Calculated properties

PET-OMAD-S+D3(BJ) (machine-learned potential) predicts that Ca2WSeO8 (P2/c) (+1.5% uniaxial strain along [100]) has an energy relative to the unstrained cell of 0.756 meV/atom and a uniaxial stress, positive in tension of 1.286 GPa. r²SCAN gives TiSSe (I212121) (+2% uniaxial strain along [010], other dimensions held) an electron effective mass of 1.21 electron masses. MACE-MPA-0+D3(BJ) (machine-learned potential) gives tetragonal CClAs (I4mm, #107) a lowest optical phonon at the zone centre (negative if imaginary) of 42.59 cm⁻¹. GGA-PBEsol gives tetragonal Sr2Pd3ZnGe4 (P-4m2, #115) a lowest optical phonon at the zone centre (negative if imaginary) of 40.62 cm⁻¹. GGA-PBEsol predicts that monoclinic Ca3MgTe4O16 (C2, #5) has a hole mass (harmonic mean over directions) of 2.675 m_e. HSE gives Cr4Mo (R-3m) (on the lattice of V4Mo) a density of states within about 0.2 eV of the Fermi level of 0.473 states/eV per atom. HSE gives monoclinic SrMnNiGe2 (C2, #5) a magnetic moment of 0.8 μB per atom. GGA-PBEsol predicts that Co7Ni5 (Pmm2) (+2% uniaxial strain along [001]) has a volume of 10 Å³ per atom. Experimentally, MnCoGe (P63/mmc) has an ordered moment of 2.4 μB (hexagonal Ni2In-type, for Mn, NMR). HSE gives MnCoGe (P63/mmc) a density of states within about 0.2 eV of the Fermi level of 0.221 states/eV per atom, a spin polarisation near the Fermi level of 3.08 % and a largest spin moment on one atom of 3.769 μB. PET-OMAD-S (machine-learned potential) predicts that tetragonal YSc2P3 (I4/mmm, #139) has a shear modulus (Hill average) of 58.75 GPa, a Young's modulus (Hill average) of 147.1 GPa, an elastic constant C11 of 172.0 GPa, an elastic constant C12 of 91.60 GPa, an elastic constant C13 of 32.26 GPa and an elastic constant C33 of 233.5 GPa. GGA-PBEsol predicts that trigonal In6N2P3As (P3m1, #156) has an elastic constant C44 of 25.42 GPa, a Poisson's ratio (Hill average) of 0.326, a Vickers hardness (empirical estimate) of 4.323 GPa, a longitudinal speed of sound in a polycrystal of 4.498 km/s, a transverse speed of sound in a polycrystal of 2.284 km/s and an elastic Debye temperature of 270.7 K. GGA-PBEsol gives CuBS2 (I-42d) (-1.6% biaxial strain in the (100) plane) an electron effective mass of 0.43 electron masses. LDA predicts that tetragonal Cu4ZrS4 (I-42m, #121) (remark: doubtful: it includes the strain energy of another functional's geometry) has a formation energy of -0.7 eV per atom. TASK gives tetragonal Ga4AlP5 (I-4m2, #119) (at 3 GPa) an onset of strong absorption (10 per μm) of 3.848 eV, a reflectance at 589 nm of 24.34 %, a refractive index at 589 nm of 2.948, an extinction coefficient at 589 nm of 0.000 and an extinction coefficient at 193 nm of 2.958. PBEsol+SOC predicts that tetragonal MnAg3 (I4/mmm, #139) (remark: not the ground state) has a magnetic moment of 1.1 μB per atom. r²SCAN predicts that NbCoNO (P4/nmm) has a volume of 9 Å³ per atom. HSE predicts that tetragonal Bi2Sc2O (P4/mmm, #123) (at 8 GPa) has a calculated band gap of 0.0 eV. LDA predicts that trigonal Zr2TiS6 (P-31m, #162) (P-31m ordering, 33% unlike pairs) (remark: doubtful: it includes the strain energy of another functional's geometry) has a formation energy of -1.6 eV per atom. GGA-PBEsol gives MnFe2PdPt2 (P4mm) (remark: not the ground state; without LO-TO splitting) a highest zone-center phonon of 261 cm⁻¹. r²SCAN gives monoclinic Sc6Bi2SbTe3 (C2/m, #12) (biaxially strained by -3% in the (001) plane) a lattice constant a of 7.062 Å, a lattice constant b of 12.20 Å, a lattice constant c of 7.436 Å, a density of 6.516 g/cm³, a mean distance to the nearest neighbour of 2.903 Å and a shortest distance from Bi to its first shell of neighbours of 2.935 Å. GGA-PBEsol gives monoclinic BaCaSeTe (P2_1/m, #11) (Pm ordering, 50% unlike pairs) an energy relative to the R3m order of -1.800 meV/atom. TASK gives rhombohedral Ag3NbS3Te (R3m, #160) a hole mass (harmonic mean over directions) of 0.722 m_e. PET-OMat-S (machine-learned potential) gives monoclinic Nb10Mo (C2/m, #12) a bulk modulus of 176 GPa. PET-OMat-S (machine-learned potential) predicts that cubic HfFe5 (F-43m, #216) (remark: without LO-TO splitting) has a highest zone-center phonon of 389 cm⁻¹.